First-principles data

At the DFT-r2SCAN level, Fe2Zn3 in I4/mmm shows a magnetic moment per atom of 1.0 Bohr magnetons per atom. At the r2SCAN+U level, Li2Fe2Si3O10 in P1 shows a magnetic moment per atom of 0.0 Bohr magnetons per atom. According to r2SCANh, MgAl2SiN4 in I-42m has a magnetic moment per atom of 0.0 Bohr magnetons per atom. According to DFT-r2SCAN, NiZr2N2 in I4/mmm has a magnetic moment per atom of 0.0 Bohr magnetons per atom. According to DFT-r2SCAN, TiRh2Cu in P4/mmm has a magnetic moment per atom of 0.0 Bohr magnetons per atom. At the DFT-r2SCAN level, SrPd2Pb2 in C2/m shows a magnetic moment per atom of 0.0 Bohr magnetons per atom. According to DFT-HSE06, LiNbO3-type FeGaO3 in R3c has a magnetic moment per atom of 0.0 Bohr magnetons per atom. Experiment gives FeGaO3 (orthorhombic Pc2_1n, Pna21) a saturation moment per atom of 0.09 μB (ceramic, 5 K, vibrating sample magnetometry). According to DFT-r2SCAN, Fe2B7 in Pbam (remark: the magnetic order is undecided) has a magnetic moment per atom of 0.0 Bohr magnetons per atom.